Calculated properties

DFT (PBEsol) gives FePO3 in R3m a net magnetization of 0.00 μ_B/atom.
DFT-LDA predicts that CrTiCN in P4/mmm (-3% uniaxial strain along [100]) (remark: not the ground state) has a mean atomic volume of 8.6 Å3/atom.
DFT (PBE) gives MgCo₆Ge₆ in P6/mmm, No. 191 a DOS near E_F (about ±0.4 eV) of 0.554 states/eV per atom.
MACE-MPA-0+D3(BJ) (machine-learned potential) predicts that SnGe₃Si₂N₈ in Pm, No. 6 has an incompressibility of 171 GPa.
DFT (PBEsol) predicts that InGa₂N₃ in I4̄m2, No. 119 ([001] axis strained uniaxially by +2%) has a lowest optical phonon frequency at Γ (imaginary shown as negative) of 119.4 cm⁻¹.
DFT (PBE) predicts that MgH₂TeO₅ in C2/c, No. 15 has a hole effective mass m_h* harmonically averaged over directions of 2.705 m_e.
PBE+D3(BJ) gives NbSn₂S₃Se₃ in P3m1, No. 156 a cell length a of 3.623 angstrom, a lattice parameter c of 17.64 angstrom, a density ρ of 5.494 g/cc, a mean NN distance of 2.602 angstrom, a minimum distance from Sn to its nearest neighbors of 2.571 angstrom and a distance from tin to the furthest atom in its first coordination sphere of 2.666 angstrom.
SevenNet-l3i5+D3(BJ) (machine-learned potential) gives Na₂GeO₂ in P2₁2₁2₁, No. 19 (at the lattice parameters of Na₂SnO₂) an incompressibility of 26 GPa.
DFT (PBE) gives fluorite TiO2 in Fm-3m a total energy with respect to the rutile-type structure of 257.8 meV per atom.
optB88-vdW predicts that Al₇As₄Sb₃ in R3m, No. 160 ((0001) biaxial strain, ε = +1%) has a conduction-band effective mass of 0.08 m_e.
EAM (force field) gives ZrCo₂ in Fd3̄m, No. 227 ((001) biaxial strain, ε = +1.5%) a mean atomic volume of 14.1 Å3/atom. In experiments on unstrained ZrCo2 (Fd-3m), the volume is 13.89 Å³/atom (diffraction).
HSE06 hybrid DFT gives GaB₂N₂P in Amm2, No. 38 a theoretical minimum vertical band gap of 1.680 eV.
DFT (PBE) gives WMnZnAl₉ in P6̄m2, No. 187 a net magnetization of 0.11 μ_B/atom.
rev-vdW-DF2 gives Ge₂SSe in Amm2, No. 38 a mean atomic volume of 21.6 Å3/atom.
MS2 predicts that ScGa₂AlO₆ in R3, No. 146 ((0001) biaxial strain, ε = -1.5%) has a theoretical band gap of 4.68 eV.
vdW-DF-cx predicts that Mg₃Cd₃Zn₂S₈ in C2/m, No. 12 (at a pressure of 1.5 GPa) has a theoretical minimum vertical band gap of 1.095 eV.
SCAN gives rutile hafnium oxide in P4₂/mnm, No. 136 an E − E_fluorite of -49.03 meV per atom.
MACE-MPA-0 (machine-learned potential) predicts that rock-salt magnesium sulfide in Fm3̄m, No. 225 ((001) biaxial strain, ε = -1.5%) has a mean atomic volume of 17.4 Å3/atom. Experiment gives unstrained MgS (Fm-3m) a volume of 17.61 Å³/atom (diffraction).
CHGNet 0.3.0 (machine-learned potential) predicts that SnCuPF in P4/mmm, No. 123 has an incompressibility of 71 GPa.
MACE-MPA-0 (machine-learned potential) predicts that L12 HfRh₃ has a formation energy of -0.76 eV per atom.
r2SCAN meta-GGA predicts that Ag₃Au in P4/mmm, No. 123 has a DOS near E_F (about ±0.2 eV) of 0.239 states/eV per atom.
HSE06 hybrid DFT predicts that an atomically thin sheet of Hf₃ZrSe₄Te₄ (biaxial in-plane strain ε = +1.5%) has a theoretical band gap of 0.54 eV.
DFT (PBE) predicts that Y₃TiO₆ in Cm, No. 8 has a formation energy of -3.34 eV per atom.
DFT (PBEsol) gives gallium oxide in R3̄, No. 148 (at the lattice parameters of Al₂O₃) a theoretical minimum vertical band gap of 3.991 eV. As measured, unstrained Ga2O3 (β, C2/m) has a smallest direct gap of 4.9 eV (ARPES).
DFT (PBE) predicts that hexagonal MnPtGa in P6₃/mmc, No. 194 (in the ferromagnetic phase) has a theoretical band gap of 0.00 eV.
PW91 gives BiAlO₃ in R3m, No. 160 ((0001) biaxial strain, ε = -3%) a conduction-band effective mass of 0.30 m_e.
PBE+U predicts that Eu₃ScBi₅ in Cmcm, No. 63 has a net magnetization of 0.78 μ_B/atom.
DFT-LDA predicts that CdZnTe2 in P3m1 has a theoretical band gap of 0.75 eV.
DFT (PBEsol) gives tungsten phosphide in P6̄m2, No. 187 (remark: without LO-TO splitting) an ω_max(Γ) of 404 cm⁻¹.
GW (G₀W₀@PBE) predicts that Y₂Ni₂BiSb in R3m, No. 160 has a theoretical band gap of 0.69 eV.
DFT (PBEsol) predicts that InGaN₂ in P4̄m2, No. 115 ([001] axis strained uniaxially by +3%) (remark: without LO-TO splitting) has an ω_max(Γ) of 613 cm⁻¹.
DFT (PBEsol) gives MnFe₂Ni₉ in P3̄m1, No. 164 (remark: without LO-TO splitting) an ω_max(Γ) of 302 cm⁻¹.